* Rh2ThU (space group F-43m): PBE net moment 0.00 μB/atom
* As2Ca4Mn2Se3 (space group P-3m1): r2SCAN+rVV10 density 4.17 g/cm³, cohesive energy 4.41 eV/atom
* calcium heptafluorotantalate (CaTaF7) (space group Pmmn): HSE06 calculated least direct gap 7.76 eV, density 4.23 g/cm³, energy above competing phases -66 meV/atom
* Sr(ClO2)2 (space group Ccce): r2SCAN+rVV10 calculated least direct gap 2.71 eV
* vacancy-ordered double perovskite cesium hexaiodotitanate, temperature: 300, carriers: electrons, doping: 19: r2SCAN electrons' deformation potential 0.2 eV, electronic permittivity, as AMSET was given it 4.6, static permittivity, as AMSET was given it 8.8, polar phonon's effective energy 15 meV, longitudinal modulus, as AMSET was given it 17 GPa
* Be5Ti (space group P6/mmm): r2SCAN density 2.73 g/cm³, states at Fermi level 0.32 per eV per atom
* Ag2O13S4 (space group C2): r2SCAN+rVV10 energy of formation -1.10 eV/atom
* elpasolite AlF6K2Li: PBE volume 12.7 Å³/atom; vs experimental value: volume = 12.06 Å³/atom (diffraction)
* FeN2Sr2 (space group I4/mmm): r2SCAN net moment 0.44 μB/atom
* Na3Ag2Cu(CN)6 (space group C2/m): r2SCAN calculated band gap 2.60 eV
* BNNb2 (space group Cmcm): r2SCAN energy of formation -1.06 eV/atom
* Br3Cl2Ho5O5 (space group P4/nmm): r2SCAN+rVV10 (remark: 4f levels left out) calculated band gap 4.97 eV
* F7KLu2 (space group P4/mbm): r2SCAN+rVV10 density 5.76 g/cm³, energy above competing phases 80 meV/atom, cohesive energy 5.76 eV/atom
* BaHf2O6Sr (space group P4_2/mcm): r2SCAN+rVV10 volume 14.1 Å³/atom
* N5ScTi4 (space group I4/m): r2SCAN net moment 0.00 μB/atom
* UZr2TaN4 (space group R3m): r2SCAN volume 12.2 Å³/atom